Compound  Symmetry  Case  Theory  Work function [eV]  lab value
rhombohedral Hf3NbC4 (0001) surface  R-3m, #166  outermost layer a half-occupied layer of Nb, subsurface C  r2SCAN  3.0  -
monoclinic Sc2FeSi2 (001) surface  C2/m, #12  outermost layer Sc, subsurface Si  r2SCAN  3.5  -
alpha-elemental magnesium (10-11) surface  -  outermost layer Mg, subsurface Mg  r2SCAN  3.8  Mg (P63/mmc): work function = 3.66 eV
trigonal Pd2In3 (10-10) surface  P-3m1, #164  outermost layer a half-occupied layer of In, subsurface PdIn  r2SCAN  4.3  -
monoclinic NaGe6As6 (10-1) surface  C2/m, #12  outermost layer As (out of GeAs), subsurface As, Ge, Ge, Ge (out of GeAs) and As  r2SCAN  4.7  -
rhombohedral Sm2Co5Ga2 (10-11) surface  R-3m, #166  outermost layer Sm, subsurface Co  r2SCAN  2.9  -
tetragonal DyZn12 (101) surface  I4/mmm, #139  outermost layer a half-occupied layer of Zn, subsurface Zn and 4 Zn  r2SCAN  4.4  -
LaNi2B2C  I4/mmm  (001) surface, ending in LaC over B  r2SCAN  1.9  -
orthorhombic Li4Si2H (001) surface  Cmmm, #65  outermost layer LiSi2, subsurface Li3H  r2SCAN  4.0  -
monoclinic BaYCoMnO5 (001) surface  Pm, #6  outermost layer O, subsurface Ba  r2SCAN  2.4  -
monoclinic CaLaBiFeO6 (10-1) surface  Pc, #7  outermost layer O, subsurface O, O and LaBiFe  r2SCAN  4.5  -
tetragonal Pd5AlSi (101) surface  P4/mmm, #123  outermost layer a half-occupied layer of Pd, subsurface Pd and Pd  r2SCAN  4.5  -
tetragonal LaB2C2 (100) surface  P4/mbm, #127  outermost layer B, subsurface C  r2SCAN  5.7  -
MnGe  P213  (111) surface, ending in half a plane of Ge over 3 Mn  r2SCAN  4.2  -
hexagonal Y2Ru3Ir (0001) surface  P63/mmc, #194  outermost layer Y, subsurface 3 Ru  r2SCAN  2.0  -
tetragonal FeCuSb (100) surface  P4/nmm, #129  outermost layer FeCuSb, subsurface FeCuSb  r2SCAN  4.5  -